FeSi-type ruthenium monosilicide (#198) / optB86b-vdW / calculated E<sub>g</sub>^dir: 0.324 eV; vs observed: band gap = 0.31 eV (activated resistivity)
CeRu2Si2 (I4/mmm), -3% biaxial strain in the (100) plane, other dimensions held / PBEsol / mean nearest-neighbour distance: 2.473 Å / shortest Ru nearest-neighbour distance: 2.329 Å / first-shell Ru bond distance (max.): 2.348 Å
Al<sub>4</sub>P<sub>2</sub>AsSb (#25) / GFN1-xTB (tight binding) / shear modulus (VRH average): 28.23 GPa / E<sub>VRH</sub>: 74.53 GPa / Hill-averaged Poisson ratio: 0.320 / calculated Vickers hardness (empirical relation): 4.262 GPa / polycrystalline longitudinal sound velocity: 5.580 km/s / polycrystalline transverse sound velocity: 2.870 km/s
ZrSiC2 (P3m1), +2% uniaxial strain along [1-100] / PBE / energy relative to the unstrained structure: 3.642 meV/atom / longitudinal stress in uniaxial tension (+) or compression (−): 4.386 GPa
CuSn4P3 (P-6m2), at 1 GPa / PBE / calculated bandgap: 0.0 eV
Ge<sub>9</sub>Si (#160) / PBE / E<sub>form</sub>: 0.0 eV/atom
Hf2TaTiO8 (Pm) / PBEsol / E<sub>form</sub>: -3.2 eV/atom
Ge<sub>5</sub>Si<sub>11</sub> (#6), +1% biaxial strain in the (001) plane / PBEsol / mean atomic volume: 21 Å³/atom
Nb<sub>2</sub>SiN (#123), +2.25% shear strain between [110] and [001] / PET-OMAD-S (machine-learned potential) / energy relative to the unstrained structure: 1.156 meV/atom / shearing stress: 1.196 GPa
SnCN<sub>2</sub> (#166) / optB88-vdW / mean atomic volume: 17 Å³/atom
CdAl<sub>4</sub>As<sub>4</sub>S (#160) / SCAN / calculated E<sub>g</sub>^dir: 1.980 eV
gold dioxide (#69), started as Fmmm (form 1) / MACE-MPA-0 (machine-learned potential) (remark: doubtful: it includes the strain energy of another functional's geometry) / E<sub>form</sub>: 0.2 eV/atom
Mo<sub>3</sub>FeN<sub>4</sub> (#10), +3% uniaxial strain along [010] / PBE / lattice parameter a: 4.898 Å / b-axis length: 2.930 Å / unit cell dimension c: 5.552 Å / density: 8.333 g cm⁻³ / mean nearest-neighbour distance: 2.127 Å / shortest N nearest-neighbour distance: 2.115 Å
beryllium (#194) / r2SCAN / DOS near E<sub>F</sub> (about ±0.2 eV): 0.064 states/eV per atom
MoTiCN (#6) / optB86b-vdW / DOS near E<sub>F</sub> (about ±0.4 eV): 0.325 states/eV per atom
SnTiSe<sub>4</sub>, atomically thin sheet / AM05 (remark: doubtful) / DOS near E<sub>F</sub> (about ±0.2 eV): 0.205 states/eV per atom
GaAl2Sb3 (P3m1), at 1 GPa / PET-OMat-S (machine-learned potential) / mean atomic volume: 30 Å³/atom
NbMo<sub>2</sub> (#164), +1.2% biaxial strain in the (0001) plane / r2SCAN / calculated bandgap: 0.0 eV
TaPbGe<sub>2</sub> (#115) / rSCAN (remark: doubtful: it includes the strain energy of another functional's geometry) / E<sub>form</sub>: 0.6 eV/atom
cubic aluminium phosphide / WC / calculated E<sub>g</sub>^dir: 3.127 eV; vs observed: smallest direct gap = 3.62 eV
TiTa<sub>2</sub>Al<sub>9</sub> (#69), +1.5% biaxial strain in the (001) plane, other dimensions held / EAM (force field) / energy relative to the unstrained structure: 4.016 meV/atom / mean biaxial stress (tension positive): 2.416 GPa
B32 LiCd / WC / DOS near E<sub>F</sub> (about ±0.2 eV): 0.338 states/eV per atom / average Fermi velocity: 10.09 10⁵ m/s
L11 PtCu, at 9 GPa / PBEsol / calculated bandgap: 0.0 eV
In<sub>2</sub>AlP<sub>2</sub>As (#156), at 1 GPa / PBE (remark: doubtful) / low-frequency dielectric constant: 14
LaYAlGaO<sub>6</sub> (#146), +1.5% biaxial strain in the (0001) plane / PBE / effective mass of electrons: 0.54 mₑ
B2 ScAl / SevenNet-0 (machine-learned potential) / B<sub>0</sub>: 87 GPa
TiSSe, atomically thin sheet, +2% biaxial strain in its plane / PBEsol / lowest zone-center optical phonon frequency (negative if imaginary): 123.1 cm⁻¹
MnFeSe<sub>2</sub> (#115), -1.2% biaxial strain in the (001) plane / rev-vdW-DF2 / DOS near E<sub>F</sub> (about ±0.2 eV): 0.794 states/eV per atom / average Fermi velocity: 2.552 10⁵ m/s / spin polarisation of the electronic states near the Fermi level: 9.12 % / largest local magnetic moment (spin contribution): 1.725 μB / energy relative to the unstrained structure: 2.802 meV/atom / mean biaxial stress (tension positive): -2.284 GPa
titania (#152), +1% uniaxial strain along [11-20] / r2SCAN (remark: doubtful) / hole effective mass (harmonic mean over directions): 1.704 mₑ; vs observed: unstrained TiO2 (anatase, I41/amd): hole mass = 0.8 m_e (298 K)
antimony triiodide (#173) / rev-vdW-DF2 / hole effective mass (harmonic mean over directions): 3.402 mₑ
TaTiRu2 (P4/mmm), -3% biaxial strain in the (100) plane / PBE / calculated bandgap: 0.0 eV
L11 PdPt (R-3m), +1.5% shear strain between [11-20] and [0001] / EAM (force field) / energy relative to the unstrained structure: 0.580 meV/atom / shearing stress: 0.834 GPa